Q: What does GAM give for ordered BeCd0.5Zn0.5Te2 (#156)?
A: The E_f is -0.01 eV atom⁻¹.

Q: What does PBEsol give for Ca3Zn3S4Te2 (#156)?
A: The frequency of the lowest Γ-point optical mode (negative values denote imaginary frequencies) is -30.12 cm-1.

Q: What does PET-MAD-S 1.6 (machine-learned potential) give for V6N (#162)?
A: The frequency of the lowest Γ-point optical mode (negative values denote imaginary frequencies) is -88.95 cm-1.

Q: What does r²SCAN give for In2S (P-3m1)?
A: The mean density of states in a window of roughly ±0.2 eV centred on EF is 0.282 states/eV per atom and the mean Fermi speed is 8.086 10⁵ m/s.

Q: What does PET-MAD-S 1.6 (machine-learned potential) give for KCaAs (#129) (remark: without LO-TO splitting)?
A: The highest-frequency Γ mode without LO–TO splitting is 230 cm-1.

Task: estimate the MS-B86bl result for NaTaN2 (#122).
Answer: E_f -0.79 eV atom⁻¹

Q: What does HSE06 give for KCu2As2 (I4/mmm)?
A: The mean density of states in a window of roughly ±0.2 eV centred on EF is 0.238 states/eV per atom.

Q: What does r2SCAN+SOC give for LaScPt2Zn (I-4m2)?
A: The average volume per atom is 20.8 Å³ per atom.

Q: What does PET-MAD-S 1.6 (machine-learned potential) give for CdIn4As4Se (R3m)?
A: The GH is 21.66 GPa, the polycrystalline Young's modulus (Hill) is 57.27 GPa, the elastic constant C11 is 88.36 GPa, the elastic constant C12 is 38.75 GPa, the elastic constant C13 is 33.46 GPa and the elastic constant C33 is 94.93 GPa.

Q: What does r²SCAN give for Mg2BiSbO6 (#148)?
A: The E_f is -2.05 eV atom⁻¹.

Task: estimate the PBEsol result for Cu2InAlOSe3 (#1).
Answer: bulk modulus B 72 GPa

Q: What does PBEsol give for CmPt2 (#227)?
A: The frequency of the lowest Γ-point optical mode (negative values denote imaginary frequencies) is 46.30 cm-1.

When unstrained BP (F-43m) is measured, the volume is 11.68 Å³/atom (diffraction).
Task: estimate the r²SCAN result for wurtzite BP (P63mc) (-1.6% uniaxial strain along [0001]).
Answer: average volume per atom 11.5 Å³ per atom

Q: What does PBEsol give for Mg4As2O (I4/mmm)?
A: The elastic constant C33 is 140.9 GPa, the elastic constant C44 is 44.34 GPa, the Poisson's ratio νH in the Hill approximation is 0.247, the longitudinal sound speed in the polycrystalline material is 6.178 km/s, the transverse sound velocity vt of the polycrystalline aggregate is 3.581 km/s and the Debye temperature derived from elastic moduli is 465.3 K.

Task: estimate the rSCAN result for In2AlP2As (#119) (+0.8% biaxial strain parallel to (001)).
Answer: calculated band gap Eg 1.30 eV

Q: What does r2SCAN+rVV10 give for ordered Ni2Ge0.5Si0.5 (#123)?
A: The average volume per atom is 12.5 Å³ per atom.

Q: What does MS2 give for NbNi2Al3 (#123)?
A: The average volume per atom is 13.3 Å³ per atom.

Q: What does PET-OMat-S (machine-learned potential) give for ordered MgS0.25Te0.75 (#156)?
A: The bulk modulus B is 37 GPa.

Task: estimate the PBEsol result for Nb10CoRh (#12) (+3% biaxial strain parallel to (100)) (remark: without LO-TO splitting).
Answer: highest-frequency Γ mode without LO–TO splitting 248 cm-1

Q: What does SevenNet-0 (machine-learned potential) give for Hf2OSe (P63/mmc) (remark: doubtful: it relaxed to a cell whose proportions differ from the given one's by over 8%)?
A: The frequency of the lowest Γ-point optical mode (negative values denote imaginary frequencies) is 49.91 cm-1.

Task: estimate the r²SCAN result for ZrWNb2 (Fm-3m) (on the lattice of ZrWMo2).
Answer: average nearest-neighbor distance 2.796 Å and ⟨d⟩ from the Nb site to its 8 NNs 2.796 Å

Q: What does HSE06 give for hcp Au (P63/mmc) (+1% uniaxial strain along [11-20], other dimensions held) (remark: without LO-TO splitting)?
A: The highest-frequency Γ mode without LO–TO splitting is 140 cm-1.

Task: estimate the HSE06+D3 result for yttrium oxide iodide (#59).
Answer: average volume per atom 27.3 Å³ per atom

Task: estimate the MACE-MPA-0 (machine-learned potential) result for NbFe4Au (#216).
Answer: E_f -0.07 eV atom⁻¹